compound  symmetry  case  theory  remark  result  experiment
Ga$_{5}$Al$_{2}$As$_{7}$  Cm, monoclinic  neutral $\mathrm{As_{i}}$ center, 42-atom supercell, referenced to the pure elements  PET-OMat-S (machine-learned potential)  -  defect formation energy 2.92 eV  -
Ti$_{4}$Fe$_{3}$Co  Im$\bar{3}$m, cubic  -  DFT-PBE  -  volume 13.0 Å³/atom  -
RuRh(11$\bar{2}$0) surface  R$\bar{3}$m, rhombohedral  6.7 Å thick  DFT-PBEsol  -  work function 4.48 eV  -
Co  Fm-3m  -  DFT-PBE  -  volume 10.9 Å³/atom  volume 11.13 Å³/atom (diffraction)
delta-MoN  P6$_{3}$mc, hexagonal  neutral $\mathrm{Vac_{N}}$ center (site 2 of 2), calculated in a cell of 32 atoms  DFT-PBE  -  mean outward shift of the defect site's first shell of neighbours 0.029 Å; largest shift of a host atom 0.098 Å  -
Ge$_{2}$Si$_{5}$C  I$\bar{4}$, tetragonal  -  PBE0  -  calculated widest gap near the Fermi level 1.591 eV; calculated gap between filled and empty levels 1.591 eV  -
Ga$_{2}$AlP$_{2}$As(11$\bar{2}$0) surface  P3m1, trigonal  9.8 Å thick  DFT-PBEsol  -  ionization energy 5.31 eV  -
Ti$_{3}$Sn  Cmcm, orthorhombic  -  DFT-PBE  -  volume 18.0 Å³/atom  -
La$_{2}$NCl$_{3}$  Ibam, orthorhombic  neutral $\mathrm{N_{i}}$ center, calculated in a cell of 24 atoms  DFT-PBEsol  -  largest shift of a host atom 1.135 Å  -
NiAl$_{5}$(001) surface  P2/m, monoclinic  13.1 Å thick  DFT-r2SCAN  doubtful: the cells may differ in a second way, such as a distortion that only some of them made, so their differences needn't come from the stated change  surface energy 0.91 J/m2  -
β-Ga$_{2}$O$_{3}$  -  -  DFT-PBE  doubtful: it includes the strain energy of another functional's geometry  energy of formation -1.76 eV/atom  formation enthalpy -1079 kJ/mol
ZrGeO$_{4}$  Cmmm, orthorhombic  -  DFT-PBEsol  without LO-TO splitting  top optical phonon 781 cm-1  ZrGeO4 (I41/a): highest zone-centre phonon 802 cm⁻¹ (powder, Raman spectroscopy)
BiSbS$_{2}$I$_{2}$  Pmc2$_{1}$, orthorhombic  sheet, 2 ML  PBE+D3(BJ)  -  electron affinity 4.57 eV  -
RhCo(11$\bar{2}$0) surface  P$\bar{6}$m2, hexagonal  5.2 Å thick  DFT-PBEsol  -  mean distance to the nearest neighbour 2.435 Å; distance between the film's outermost nuclei 3.948 Å; shortest distance between two atoms 2.387 Å  -
wurtzite InAs(10$\bar{1}$0) surface  P6$_{3}$mc, hexagonal  14.9 Å thick  DFT (LDA)  -  electron affinity 4.58 eV  InAs (F-43m): electron affinity 4.9 eV
HfSc$_{3}$Ga$_{2}$Al$_{2}$  C2/m, monoclinic  -  DFT-PBE  -  density 5.537 g/cm³; mean distance to the nearest neighbour 2.954 Å; lattice constant a 10.07 Å; lattice constant b 6.178 Å; lattice constant c 6.168 Å; β of the conventional cell 127.6 °  -
Au$_{4}$Cu(10$\bar{1}$1) surface  R$\bar{3}$m, rhombohedral  5.0 Å thick  DFT-r2SCAN  -  density of states within about 0.2 eV of the Fermi level 0.308 states/eV per atom  -
Si4Sn3Ge  Fmm2  -  DFT-PBE  -  energy of formation 0.13 eV/atom  -
IrCuAl$_{4}$  I422, tetragonal  $\mathrm{Ni_{Cu}}$ center, 1 of 4 replaced  BLYP  -  density of states within about 0.4 eV of the Fermi level 0.425 states/eV per atom  -
ZrSiC$_{2}$  P3m1, trigonal  neutral $\mathrm{Si_{Zr}}$ center (site 3 of 3), calculated in a cell of 36 atoms  HSE06@PBE  -  calculated widest gap near the Fermi level 0.997 eV; calculated gap between filled and empty levels 0.997 eV  -
w-BN(10$\bar{1}$0) surface  P6$_{3}$mc, hexagonal  4.4 Å thick  DFT-PBE  -  ionization energy 5.76 eV  -
half-Heusler ScNiSb  F-43m  (110) surface, 10.7 Å film  DFT-PBEsol  -  calculated band gap 0.00 eV  bulk ScNiSb (F-43m): band gap 0.38 eV (Arrhenius fit of resistivity)
SeS2  C2  -  DFT-HSE06  -  calculated band gap 2.25 eV  -
CdHg$_{2}$ZnS$_{2}$Se$_{2}$  Pmm2, orthorhombic  -  DFT-r2SCAN  -  calculated band gap 0.39 eV  -
InBNP  P3m1  (11-20) surface, 6.8 Å film  DFT-r2SCAN  -  ionization energy 4.97 eV  -
PbF2  Immm  Ga substituting for Pb, under +1.6% of biaxial strain in the (110) plane, 1 in 8  DFT-r2SCAN  doubtful  net spin moment of the cell 1 μB  -
BaFe$_{2}$S$_{3}$(110) surface  Cmcm, orthorhombic  13.5 Å thick  DFT-r2SCAN  doubtful  work function 3.51 eV  -
Zn3SSeTe  P3m1  -  MACE-MPA-0 (machine-learned potential)  -  bulk modulus 50 GPa  -
TaVRu$_{2}$(110) surface  P4/mmm, tetragonal  8.3 Å thick  rSCAN  -  calculated band gap 0.00 eV  -
AlIn$_{5}$P$_{6}$  P31m, trigonal  -  PET-OMAD-S (machine-learned potential)  -  energy of formation -0.26 eV/atom  -
Ni$_{2}$AlAs  Pmc2$_{1}$, orthorhombic  -  DFT-PBEsol  -  volume 13.0 Å³/atom  -
TiSi  Cmmm, orthorhombic  neutral $\mathrm{Ti_{Si}}$ center, calculated in a cell of 32 atoms  DFT (LDA)  -  density of states within about 0.4 eV of the Fermi level 0.656 states/eV per atom  -